1. GeSi<sub>3</sub>C<sub>3</sub>Sn (P3m1), uniaxial strain ∥ [1-100]: -0.5%: DFT-PBEsol volume 13.9 Å³/atom
2. Zn2SSe (P-4m2), +1.5% biaxial strain in the (001) plane: DFT-PBE lattice constant a 4.013 Å, lattice constant c 5.493 Å, density 4.538 g/cm³, mean distance to the nearest neighbour 2.412 Å, shortest distance from Se to its first shell of neighbours 2.473 Å, longest distance from Se to its first shell of neighbours 2.473 Å
3. rhombohedral Ba<sub>2</sub>BiTaO<sub>6</sub>, uniaxial strain ∥ [1-100]: -1%: DFT-PBE (remark: doubtful: the cells may differ in a second way, such as a distortion that only some of them made, so their differences needn't come from the stated change) mean electron mass 0.49 m_e
4. InFe<sub>2</sub>GaO<sub>6</sub> (P-3m1), without spin polarization: DFT-PBEsol density of states within about 0.2 eV of the Fermi level 0.920 states/eV per atom
5. cubic perovskite KNiF<sub>3</sub>, under biaxial strain of +1.5% in the (001) plane: LDA+U (remark: not the ground state; without LO-TO splitting) top optical phonon 517 cm-1; vs observed: unstrained KNiF3 (Pm-3m): highest zone-centre phonon = 448 cm⁻¹ (at room temperature, by infrared reflectivity)
6. ZrTiH<sub>4</sub> (C2/m): DFT-PBEsol energy of formation -0.68 eV/atom
7. NaCl-type CdTe, uniaxial strain ∥ [110]: -2.25%: PET-OMat-S (machine-learned potential) volume 28.6 Å³/atom; vs observed: unstrained CdTe (F-43m): volume = 34.01 Å³/atom (diffraction)
8. ZrNbC2 (P4/mmm): DFT-PBEsol energy of formation -0.82 eV/atom
9. NaCl-type BaTe, uniaxial strain ∥ [001]: +2.4%: DFT-PBEsol lowest optical phonon at the zone centre (negative if imaginary) 77.16 cm⁻¹, mean electronic relative permittivity 6.221, long-wavelength refractive index (mean over directions) 2.494; vs observed: unstrained BaTe (cubic, Fm-3m): refractive index = 2.44 (at 589 nm, 298 K); unstrained BaTe (rock-salt, Fm-3m): electronic permittivity = 5.3
10. PbSnSSe (P4/mmm): DFT-PBE energy of formation -0.48 eV/atom
11. Fe<sub>2</sub>CoNi (P4/mmm), sheared by +4.5% between the [001] and [100] axes: DFT-PBEsol (remark: doubtful) density of states within about 0.4 eV of the Fermi level 1.076 states/eV per atom, spin polarisation near the Fermi level -68.20 %, energy relative to the unstrained cell 7.934 meV/atom
12. PtPd<sub>2</sub> (I4/mmm), uniaxial strain ∥ [100]: -1%: EAM (force field) energy relative to the unstrained cell 0.910 meV/atom, uniaxial stress, positive in tension -2.021 GPa
13. Pd<sub>2</sub>CdAl<sub>3</sub> (Fmm2): PET-OMat-S (machine-learned potential) (remark: without LO-TO splitting) top optical phonon 312 cm-1
14. Mg<sub>6</sub>CdZnO<sub>8</sub> (P2/m), under biaxial strain of +1% in the (010) plane: GLLB-SC computed band gap 4.92 eV
15. Rb<sub>2</sub>MnTe<sub>2</sub> (Ibam), under biaxial strain of -1.5% in the (001) plane: DFT-PBEsol lattice constant a 7.437 Å, lattice constant b 14.31 Å, lattice constant c 7.045 Å, density 4.262 g/cm³, mean distance to the nearest neighbour 3.068 Å, shortest distance from Te to its first shell of neighbours 2.714 Å; vs observed: Rb2MnTe2 (Ibam): a = 7.667, b = 14.571, c = 6.996 Å (diffraction, on the paper's own axes)
16. TiNb4C2N3 (R-3m), at 7.5 GPa: PW91 density of states within about 0.2 eV of the Fermi level 0.386 states/eV per atom
17. GaSb<sub>3</sub>SeTe<sub>5</sub> (Pm), at the lattice parameters of InSb<sub>3</sub>SeTe<sub>5</sub>: DFT (LDA) (remark: doubtful: the cells may differ in a second way, such as a distortion that only some of them made, so their differences needn't come from the stated change) computed band gap 0.00 eV
18. hexagonal Mn<sub>5</sub>Si<sub>3</sub>: vdW-DF-C09 density of states within about 0.4 eV of the Fermi level 1.185 states/eV per atom, largest spin moment on one atom 0.009 μB; vs observed: ordered moment = 2.3 μB (for Mn, the largest of the sites' moments)
19. Ga5AlP3As3 (Pm), +1.2% biaxial strain in the (010) plane: PBE0@PBE computed band gap 2.20 eV
20. TaNb<sub>2</sub>VN<sub>4</sub> (R3m), at 1.5 gigapascals: DFT-PBE lattice constant a 3.080 Å, lattice constant c 30.02 Å, density 9.572 g/cm³, mean distance to the nearest neighbour 2.156 Å, shortest distance from V to its first shell of neighbours 2.076 Å, longest distance from V to its first shell of neighbours 2.153 Å
21. NaHS (P2<sub>1</sub>/m), sheared by +5.4% between the [001] and [010] axes: PET-MAD-S 1.6+D3(BJ) (machine-learned potential) energy relative to the unstrained cell 1.422 meV/atom, shear stress 0.508 GPa
22. Sn2Pb5Si (P3m1): rSCAN volume 37.2 Å³/atom
23. A15 Cr<sub>3</sub>Si: DFT-PBEsol lattice constant a 4.472 Å, density 6.837 g/cm³, mean distance to the nearest neighbour 2.302 Å; vs observed: a = 4.555 Å (A15), density = 6.4 g/cm³
24. Ni<sub>2</sub>Ge (P6<sub>3</sub>/mmc), under biaxial strain of -2% in the (0001) plane: BLYP volume 12.5 Å³/atom